* C2EuO6Rb2 [#166]: DFT-r2SCAN cell volume per atom 16 Å^3/atom
* LiCd4As3 [Imm2]: DFT-r2SCAN cell volume per atom 24 Å^3/atom
* ClH3Mg2O3 [#6]: rev-vdW-DF2 cell volume per atom 11 Å^3/atom
* BrF4K [#140]: DFT-PBE cell volume per atom 19 Å^3/atom; vs measured: volume = 17.61 Å³/atom (diffraction)
* Sc3PS3 [Pmmm]: r2SCAN+rVV10 cell volume per atom 20 Å^3/atom
* LiMnO2 [P-421m]: r2SCAN+U cell volume per atom 9 Å^3/atom; vs measured: LiMnO2 (Pmmn): volume = 9.26 Å³/atom (diffraction)
* AgAlCs2F6 [#225]: DFT-r2SCAN cell volume per atom 16 Å^3/atom
* H7K4O18P4Ru2 [#14]: r2SCAN+rVV10 cell volume per atom 12 Å^3/atom; vs measured: volume = 12.46 Å³/atom (diffraction)